HISS predicts that Mo2 P3 (P6̄m2) (+2.25% biaxial strain parallel to (0001), zero out-of-plane strain) has a calculated bandgap of 0.00 eV.
optB88-vdW gives Ga3 Hf1 Rh6 Zr2 (Immm) a near-Fermi-level density of states (DOS, window half-width ≈ 0.4 eV) of 0.315 states/eV per atom.
AM05 gives Au2 Cu1 Ti1 (P4/mmm) a magnetic moment of 0.00 μB per atom.
PET-OMat-S (machine-learned potential) gives Ti2V3CN4 (P-6m2) a K_0 of 302 GPa.
HSE gives Co2 Nb1 Si2 (I4/mmm) (biaxially strained by +2.4% in the (100) plane) a frequency of the lowest Γ-point optical mode (negative values denote imaginary frequencies) of 135.5 cm-1.
MS-B86bl predicts that F6 In1 Y1 (Fm3̄m) has a cell volume per atom of 19.7 Å^3/atom.
HSE predicts that Al2 Ga3 In1 P6 (C222) has a calculated bandgap of 2.28 eV.
PBEsol+SOC gives Co6 Sn3 Ti1 Zr2 (Immm) a calculated bandgap of 0.00 eV.
GGA-PBEsol gives Li3 Se2 Ta1 Te2 (Cmm2) (+1.5% uniaxial deformation along [010], cell otherwise fixed) (remark: without LO-TO splitting) an ω_max(Γ) of 379 cm-1.
r²SCAN+D3(BJ) gives O1-NiO₂ (remark: doubtful) a lattice constant c of 4.393 Å.
PET-OMat-S (machine-learned potential) gives Pd2 Y3 Zn1 (P4/mmm) a cell volume per atom of 22.1 Å^3/atom.
HSE predicts that O1 Se4 Sr5 (I4/mmm) (pressure: 1 GPa) has a calculated smallest valence-to-conduction band gap at the same k-point of 2.754 eV.
optB88-vdW predicts that Br2 Cl4 Cs2 Hf1 (I4/mmm) (remark: doubtful) has an orientationally averaged effective hole mass (harmonic average) of 1.407 m0.
r²SCAN+rVV10 gives TiVCo2As2 (P-4m2) a magnetic moment of 0.17 μB per atom.
GGA-PBEsol predicts that Ca1 Ni2 Sr1 Zn1 (Imm2) has a frequency of the lowest Γ-point optical mode (negative values denote imaginary frequencies) of 97.60 cm-1.
SevenNet-l3i5 (machine-learned potential) predicts that Bi1 Mn2 Se1 (C2/m) has a cell volume per atom of 21.3 Å^3/atom.
v2-sregTM gives K1 O3 Ta1 (Pm3̄m) (under uniaxial strain of +1% in the [111] direction) a calculated smallest valence-to-conduction band gap at the same k-point of 2.893 eV. When unstrained K1 O3 Ta1 (Pm-3m) is measured, the smallest direct gap is 4.35 eV (single crystal, spectroscopic ellipsometry).
v2-sregTM gives BN (F-43m) (+2.4% uniaxial strain along [001], other dimensions held) a calculated bandgap of 4.34 eV. When unstrained BN (zincblende, F-43m) is measured, the band gap is 6.2 eV (298 K).
r²SCAN gives Ge1 Ni1 Ti1 (Pnma) a cell volume per atom of 13.7 Å^3/atom.
DD-r²SCANH predicts that Br1 C1 Cl1 P2 Sr2 (Cm) has a calculated smallest valence-to-conduction band gap at the same k-point of 3.015 eV.
DFT-LDA predicts that Bi1 Cu1 F1 Sr1 (P4/nmm) has a near-Fermi-level density of states (DOS, window half-width ≈ 0.2 eV) of 0.200 states/eV per atom.
GGA-PBEsol predicts that Hf2 In1 Nb2 (I4/mmm) has a cell volume per atom of 19.7 Å^3/atom.
r²SCAN predicts that Eu1 Mn2 Sb2 (P3̄m1) (remark: not the ground state; doubtful; without LO-TO splitting) has an ω_max(Γ) of 177 cm-1.
r²SCAN gives Rb2HfBr6 (Fm-3m) an enthalpy of formation of -2.00 eV atom⁻¹.
PET-OMat-S+D3(BJ) (machine-learned potential) gives ordered BaI₀.₅Br₁.₅ (P4̄m2) a G_H of 7.57 GPa, an E_Hill of 20.55 GPa, a highest Γ-point phonon frequency of the simulation cell of 111.0 cm-1, an enthalpy of mixing ΔH_mix from the Fm3̄m end members BaI₂ and BaBr₂ of 17.11 meV per atom, a ν_VRH of 0.358 and a polycrystalline P-wave velocity of 2.786 km/s.
GGA-PBEsol gives Ba4PbTe5 (I4/mmm) a K_0 of 34 GPa.
AM05 predicts that Cs2TiSe3 (Cmcm) has a cell volume per atom of 35.0 Å^3/atom.
rVV10 predicts that Cr1 Cu2 S4 (P4̄2m) (biaxially strained by +2% in the (001) plane) has a total energy per atom referenced to zero strain of 5.749 meV per atom and an average of the two in-plane principal stresses (tension taken as positive) of 2.176 GPa.
EAM (force field) predicts that Mo1 Pd2 (Immm) (remark: without LO-TO splitting) has an ω_max(Γ) of 175 cm-1.
GGA-PBEsol gives Hf1 Ni6 Sn1 (P6̄m2) a K_0 of 196 GPa.
mBEEF gives Fr2KIBr2 (C2/m) (remark: doubtful) an orientationally averaged effective hole mass (harmonic average) of 2.397 m0.
HSE12 predicts that Cs2 P1 Sb1 Sn2 (P3m1) has a calculated smallest valence-to-conduction band gap at the same k-point of 0.830 eV.